Computed values

- cubic perovskite calcium stannate, pressurized to 1.5 GPa: PBE calculated band gap 1.76 eV; vs expt.: CaSnO3 (Pnma) at ambient pressure: band gap 4.6 eV (powder, diffuse reflectance)
- ordered AgInSe<sub>0.5</sub>Te<sub>1.5</sub> (P1): HSEsol calculated band gap 0.78 eV
- MoNi<sub>2</sub>Al (Fm-3m): revPBE calculated band gap 0.00 eV
- h-magnesium oxide, pressurized to 8 GPa: PBE0@PBE calculated band gap 6.02 eV; vs expt.: MgO (rock salt, Fm-3m) at ambient pressure: band gap 7.83 eV
- wurtzite cadmium selenide (P6<sub>3</sub>mc): GW (G0W0 from PBE) calculated band gap 1.16 eV; vs expt.: band gap 1.8 eV (0 K)
- PbZnTe<sub>2</sub> (P-4m2), in the HgZnTe<sub>2</sub> lattice: PBE+D3 calculated band gap 0.00 eV
- ScY<sub>2</sub>AlO<sub>6</sub> (P-6m2), in the ScIn<sub>2</sub>AlO<sub>6</sub> lattice: HSEsol calculated band gap 4.65 eV
- TiInN<sub>2</sub> (P4/mmm), in the HfTiN<sub>2</sub> lattice: RPBE calculated band gap 0.00 eV